corundum-type Mg<sub>4</sub>Nb<sub>2</sub>O<sub>9</sub> by PBEsol => static dielectric constant κ 13.8; vs experimental value: static permittivity 12.4 (powder, microwave dielectric measurement)
alpha-Ta<sub>2</sub>C by vdW-DF-cx => lattice constant a 3.099 Å, c lattice constant 4.927 Å; vs experimental value: a = 3.097, c = 4.94 Å
CsIO<sub>3</sub> [R3m] by PBE => mean atomic volume 22.2 Å³ per atom; vs experimental value: volume 20.37 Å³/atom (296 K, diffraction)
Li<sub>3</sub>Al<sub>2</sub> [R-3m] by r²SCAN0 => mean atomic volume 16.1 Å³ per atom
fluorite CdF<sub>2</sub> by r²SCANh => calculated min. direct gap 5.39 eV; vs experimental value: smallest direct gap 8.7 eV
orthorhombic Al<sub>2</sub>W<sub>3</sub>O<sub>12</sub> by PBE+U => calculated min. direct gap 4.63 eV
mullite-type Bi<sub>2</sub>Ga<sub>4</sub>O<sub>9</sub> by HSEsol => calculated min. direct gap 4.25 eV; vs experimental value: band gap 2.75 eV (powder)
cubic Laves phase NdPt<sub>2</sub> by PBE => mean atomic volume 19.8 Å³ per atom; vs experimental value: volume 18.98 Å³/atom (diffraction)
CuF [F-43m] by vdW-DF3-opt2 => mean atomic volume 14.0 Å³ per atom
ThOTe [P4/nmm] by r²SCANh (remark: it relaxed far from the starting structure) => formation energy from the elements -2.96 eV/atom
Li2O [Fm-3m] by PBE0 => calculated min. direct gap 7.92 eV
Pb2(VO)3(SeO3)5 [Pnma] by r²SCANh => local spin moment on V 0.72 μB
Mg<sub>10</sub>Si<sub>3</sub>O<sub>14</sub>(OH)<sub>4</sub> [Pnn2] by AM05 => rigidity modulus μ of the isotropic aggregate 90.0 GPa, orientation-averaged Young's modulus 222 GPa, Poisson's ratio (polycrystalline average) 0.234, elastic stiffness coefficient c<sub>11</sub> 258 GPa, elastic stiffness coefficient c<sub>12</sub> 63.2 GPa, elastic stiffness coefficient c<sub>13</sub> 88.0 GPa; vs experimental value: Mg10Si3O14(OH)4 (superhydrous B, Pnnm): shear modulus 96.99 GPa (Hill average of single-crystal elastic constants), Poisson's ratio 0.24 (Hill average of single-crystal elastic constants)
tetragonal CeC<sub>2</sub> by LAK => lattice constant a 3.922 Å, c lattice constant 6.509 Å; vs experimental value: a = 3.878, c = 6.488 Å
CoSb<sub>3</sub> [Im-3] by PBE => lattice constant a 9.117 Å; vs experimental value: a = 9.039 Å
NaNO2 [Imm2] by rVV10 (remark: without LO-TO splitting) => ω<sub>max</sub>(Γ) 1286 cm^-1; vs experimental value: highest zone-centre phonon 1320 cm⁻¹ (ferroelectric, 298 K, nu1 internal mode, A1; only TO frequencies listed)